Computed values

B<sub>2</sub>PN [P-4m2, tetragonal] by DFT-HSE06 → theoretical max. energy gap near E<sub>F</sub> 1.361 eV, theoretical ε(lowest unoccupied) − ε(highest occupied) 1.361 eV
BiSbS<sub>3</sub> [Cm, monoclinic] by DFT-HSE06 → theoretical max. energy gap near E<sub>F</sub> 1.213 eV, theoretical ε(lowest unoccupied) − ε(highest occupied) 1.213 eV
CuAu-ordered GaAlAs<sub>2</sub> [P-4m2, tetragonal], substitutional tin on the gallium site, 1-in-8 replacement by PBE+D3(BJ) → theoretical max. energy gap near E<sub>F</sub> 0.773 eV, theoretical ε(lowest unoccupied) − ε(highest occupied) 0.000 eV
Cd<sub>5</sub>Hg<sub>2</sub>ZnSe<sub>8</sub> [P1, triclinic], substitutional arsenic on the selenium site (site 8 of 8), 1-in-16 replacement by r2SCAN+D3(BJ) → theoretical max. energy gap near E<sub>F</sub> 0.484 eV, theoretical ε(lowest unoccupied) − ε(highest occupied) 0.000 eV
MgZn<sub>5</sub>O<sub>6</sub> [Cm, monoclinic] by revPBE+D3(BJ) → theoretical max. energy gap near E<sub>F</sub> 1.468 eV, theoretical ε(lowest unoccupied) − ε(highest occupied) 1.468 eV
W3MoSe6Te2 [P3m1], As substituting for Te (site 2 of 2), 1 in 8 by r2SCAN+rVV10 → theoretical max. energy gap near E<sub>F</sub> 0.706 eV, theoretical ε(lowest unoccupied) − ε(highest occupied) 0.000 eV
SnC [P6<sub>3</sub>mc, hexagonal], substitutional nitrogen on the carbon site (site 2 of 3), 1-in-18 replacement by r2SCAN+D3(BJ) (remark: doubtful: the moment doesn't fit the electron count, so bands are partly filled on this k-mesh) → theoretical max. energy gap near E<sub>F</sub> 0.615 eV, theoretical ε(lowest unoccupied) − ε(highest occupied) 0.000 eV
In<sub>2</sub>GaAlO<sub>6</sub> [P-6m2, hexagonal], neutral vacancy on the oxygen sublattice (next to 1 Al), 30-atom host supercell by DFT-PBE → theoretical max. energy gap near E<sub>F</sub> 0.824 eV, theoretical ε(lowest unoccupied) − ε(highest occupied) 0.400 eV
Ba2ZrSnO6 [P4/mmm] by DFT-HSE06 → theoretical max. energy gap near E<sub>F</sub> 4.931 eV, theoretical ε(lowest unoccupied) − ε(highest occupied) 4.931 eV [lab value: BaZr0.5Sn0.5O3 (alloy, Pm-3m): band gap 4.2 eV (UV-vis diffuse reflectance at room temperature)]
SnGe<sub>2</sub>Si<sub>3</sub>N<sub>8</sub> [Pm, monoclinic] by HSEsol → theoretical max. energy gap near E<sub>F</sub> 3.738 eV, theoretical ε(lowest unoccupied) − ε(highest occupied) 3.738 eV
Cd<sub>6</sub>ZnS<sub>7</sub> [R3, rhombohedral], neutral vacancy on the sulfur sublattice (site 1 of 3), 28-atom host supercell by r2SCAN+rVV10 → theoretical max. energy gap near E<sub>F</sub> 2.181 eV, theoretical ε(lowest unoccupied) − ε(highest occupied) 2.181 eV
ZnCd2Se2Te [P3m1], Bi substituting for Se (next to 4 Cd), 12.5% Bi by DFT-r2SCAN (remark: doubtful: the moment doesn't fit the electron count, so bands are partly filled on this k-mesh) → theoretical max. energy gap near E<sub>F</sub> 0.309 eV, theoretical ε(lowest unoccupied) − ε(highest occupied) 0.000 eV
MoWS<sub>3</sub>Se [P3m1, trigonal], neutral tungsten-on-molybdenum antisite (next to 6 S), 36-atom host supercell by PBE+D3(BJ) → theoretical max. energy gap near E<sub>F</sub> 0.619 eV, theoretical ε(lowest unoccupied) − ε(highest occupied) 0.619 eV
Hf<sub>3</sub>TiO<sub>8</sub> [I-42m, tetragonal], neutral hydrogen at an interstitial site, 24-atom host supercell by TPSS → theoretical max. energy gap near E<sub>F</sub> 3.361 eV, theoretical ε(lowest unoccupied) − ε(highest occupied) 0.065 eV
Mg<sub>2</sub>CdSe<sub>2</sub>S [Cmc2<sub>1</sub>, orthorhombic], substitutional arsenic on the selenium site, 25% As doping by DFT (LDA) → theoretical max. energy gap near E<sub>F</sub> 0.978 eV, theoretical ε(lowest unoccupied) − ε(highest occupied) 0.000 eV
GaAl<sub>4</sub>P<sub>5</sub> [I-4, tetragonal], substitutional selenium on the phosphorus site (next to 4 Al), 1-in-15 replacement by DFT-r2SCAN → theoretical max. energy gap near E<sub>F</sub> 1.951 eV, theoretical ε(lowest unoccupied) − ε(highest occupied) 0.000 eV
TiSi3O8 [P2/m], neutral O interstitial, 48-atom cell by HSE06+D3(BJ)-ATM → theoretical max. energy gap near E<sub>F</sub> 2.857 eV, theoretical ε(lowest unoccupied) − ε(highest occupied) 2.857 eV
W<sub>3</sub>MoSe<sub>8</sub> [Pmm2, orthorhombic] by rev-vdW-DF2 → theoretical max. energy gap near E<sub>F</sub> 0.882 eV, theoretical ε(lowest unoccupied) − ε(highest occupied) 0.882 eV
Zn<sub>2</sub>SSe [P3m1, trigonal], neutral vacancy on the sulfur sublattice (site 1 of 3), 48-atom host supercell by HSEsol → theoretical max. energy gap near E<sub>F</sub> 2.025 eV, theoretical ε(lowest unoccupied) − ε(highest occupied) 2.025 eV
Ga<sub>4</sub>Te<sub>3</sub>Se [P3m1, trigonal], neutral tellurium-on-selenium antisite, 32-atom host supercell by DFT (LDA) (remark: doubtful) → theoretical max. energy gap near E<sub>F</sub> 0.249 eV
stishovite (SiO<sub>2</sub>), neutral vacancy on the oxygen sublattice, 24-atom host supercell by HSE06@PBE → theoretical max. energy gap near E<sub>F</sub> 4.983 eV, theoretical ε(lowest unoccupied) − ε(highest occupied) 4.983 eV [lab value: undoped SiO2 (P42/mnm): optical gap 8.75 eV (single crystal, 290 K, optical absorption threshold)]
InGa2Al3P6 [P31m], neutral Al vacancy, 36-atom cell by WC → theoretical max. energy gap near E<sub>F</sub> 1.264 eV, theoretical ε(lowest unoccupied) − ε(highest occupied) 0.000 eV
Sb<sub>3</sub>GaSe<sub>4</sub>Te<sub>2</sub>, substitutional bromine on the selenium site (site 1 of 4) in a sheet, 1-in-8 replacement by DFT-HSE06 (remark: doubtful: the cell may not be fully relaxed) → theoretical max. energy gap near E<sub>F</sub> 0.555 eV
ZrO<sub>2</sub> [Pca2<sub>1</sub>, orthorhombic], substitutional nitrogen on the oxygen site (3-fold site), 1-in-16 replacement by DFT-PBEsol → theoretical max. energy gap near E<sub>F</sub> 2.545 eV, theoretical ε(lowest unoccupied) − ε(highest occupied) 0.781 eV [lab value: undoped ZrO2 (phase not stated): band gap 5.6 eV]
Na<sub>6</sub>O<sub>2</sub>BrCl [Fm-3m, cubic] by DFT-r2SCAN → theoretical max. energy gap near E<sub>F</sub> 2.658 eV, theoretical ε(lowest unoccupied) − ε(highest occupied) 2.658 eV
Hf<sub>3</sub>GeO<sub>8</sub> [P-43m, cubic], substitutional yttrium on the hafnium site, 1-in-6 replacement by AM05 (remark: doubtful) → theoretical max. energy gap near E<sub>F</sub> 4.504 eV
CsCNS [Pnma, orthorhombic], substitutional boron on the carbon site, 1-in-8 replacement by DFT-HSE06 → theoretical max. energy gap near E<sub>F</sub> 3.725 eV, theoretical ε(lowest unoccupied) − ε(highest occupied) 1.681 eV, net spin magnetization integrated over the cell 1 Bohr magnetons, max. atomic spin moment m<sub>s</sub> 0.449 Bohr magnetons
ScGe<sub>2</sub>SbTe<sub>5</sub> [P3m1, trigonal], substitutional selenium on the tellurium site (next to 3 Sb), 1-in-20 replacement by rVV10 → theoretical max. energy gap near E<sub>F</sub> 0.333 eV, theoretical ε(lowest unoccupied) − ε(highest occupied) 0.333 eV
YLuSi<sub>2</sub>O<sub>7</sub> [C2, monoclinic] by PBE0 → theoretical max. energy gap near E<sub>F</sub> 7.346 eV, theoretical ε(lowest unoccupied) − ε(highest occupied) 7.346 eV
Sb2Se3 [Pnma] by DFT (LDA) → theoretical max. energy gap near E<sub>F</sub> 0.670 eV, theoretical ε(lowest unoccupied) − ε(highest occupied) 0.670 eV [lab value: band gap 1.2 eV (orthorhombic, 0 K, approximate)]
GeSi5N8 [R-3m], neutral Si vacancy (4-fold site), 28-atom cell by AM05 → theoretical max. energy gap near E<sub>F</sub> 1.930 eV, theoretical ε(lowest unoccupied) − ε(highest occupied) 0.000 eV
HfTi<sub>3</sub>O<sub>8</sub> [Cm, monoclinic] by RPBE → theoretical max. energy gap near E<sub>F</sub> 2.307 eV, theoretical ε(lowest unoccupied) − ε(highest occupied) 2.307 eV